Computed values

Compound  Symmetry  Case  Theory  Remark  Result  measured
2H-CrSe₂  -  -2% biaxial strain in the (0001) plane  rev-vdW-DF2  -  strain normal to the (0001) plane 1.087 %  -
Hf3ZrS8  P-4m2  at 12 GPa  DFT-r2SCAN  -  calculated smallest direct gap 0.953 eV  -
Au₃Cu₅In₈  P3̄m1  -  PW91  -  density of states within about 0.4 eV of the Fermi level 0.405 states/eV per atom  -
Li₆CdGa₅  P3m1  -  DFT-PBEsol  -  density 4.536 g/cm³; lattice constant a 4.419 Å; lattice constant c 10.88 Å; mean distance from the Ga site to its first shell of neighbours 2.841 Å  -
In2PI  P3m1  +1.6% biaxial strain in the (0001) plane, other dimensions held  PBE+D3(BJ)  -  mean distance to the nearest neighbour 2.877 Å; shortest distance from I to its first shell of neighbours 3.089 Å; longest distance from I to its first shell of neighbours 3.174 Å  -
SrIn₂TiO₆  R32  on the lattice of SrLa2TiO6  AM05  -  hole mass (harmonic mean over directions) 0.888 m_e  -
Al₂Ga₂P₃As  Pm  -  DFT-PBEsol  -  mean distance from the Al site to its 4 nearest neighbours 2.387 Å  -
WSSe  -  2D sheet  DFT-PBE  -  lowest optical phonon at the zone centre (negative if imaginary) 197.0 cm⁻¹  -
Cd₂Zn₂S₃Se  P3m1  +1.5% uniaxial strain along [0001], other dimensions held  HSE06@PBE  -  calculated smallest direct gap 2.089 eV  -
BaFCl  P4/nmm  -  CHGNet 0.3.0 (machine-learned potential)  -  lowest optical phonon at the zone centre (negative if imaginary) 66.52 cm⁻¹  -
MgZnSi₂O₆  R3  -  DFT-PBEsol  without LO-TO splitting  highest zone-center phonon frequency 773 cm-1  -
rock-salt SnSb  Fm-3m  -  DFT-PBEsol  -  density of states within about 0.2 eV of the Fermi level 0.454 states/eV per atom; mean Fermi velocity 13.33 10⁵ m/s; shear modulus (Hill average) 28.52 GPa; Young's modulus (Hill average) 73.82 GPa; elastic constant C11 139.3 GPa; elastic constant C12 20.01 GPa  -
SrPbTi2O6  I4mm  -  MACE-MPA-0 (machine-learned potential)  without LO-TO splitting  highest zone-center phonon frequency 793 cm-1  -
rutile-type MnF₂  -  -  DFT-PBEsol  -  lowest optical phonon at the zone centre (negative if imaginary) 48.43 cm⁻¹  -
LiAgAsCl  Pmmn  -  DFT-PBEsol  -  formation energy -0.65 eV/atom  -
CuInSe₂  P6₃/mmc  -  PBEsol+U  -  volume 26.2 Å³/atom  CuInSe2 (I-42d): volume = 24.26 Å³/atom (diffraction)